1. InN2Sc (space group R-3m), at 6 GPa: DFT (PBE) volume 12.0 Å³ per atom
2. Ag3Br2Cl (space group P-3m1): PBE+D4 volume 22.7 Å³ per atom
3. Al3As3GaP (space group Cm): DFT (PBE) volume 22.9 Å³ per atom
4. MnSbTe3 (space group C2/m): rev-vdW-DF2 volume 29.1 Å³ per atom
5. O4SiSn (space group P2): SevenNet-l3i5+D3(BJ) (machine-learned potential) volume 14.8 Å³ per atom
6. MoNbSSe3 (space group P3m1): rev-vdW-DF2 volume 20.5 Å³ per atom
7. GaInO6Y2 (space group P-6m2), +0.5% biaxial strain in the (10-10) plane: DFT (PBEsol) volume 13.2 Å³ per atom
8. CHfSiTi (space group Pmn2_1): DFT (PBEsol) volume 13.5 Å³ per atom
9. ZnGeSi2N4 (space group I-4), at 3 GPa: DFT (PBE) volume 11.4 Å³ per atom
10. CaF2-type cobalt disilicide: SevenNet-l3i5 (machine-learned potential) volume 12.9 Å³ per atom; vs experiment: volume 12.87 Å³/atom (diffraction)
11. Hg2SSe (space group P-4m2), -0.5% uniaxial strain along [001]: Stillinger-Weber (force field) volume 26.6 Å³ per atom
12. AlB5N6 (space group R32), -1.6% uniaxial strain along [11-20]: PBE+D3(BJ) volume 9.5 Å³ per atom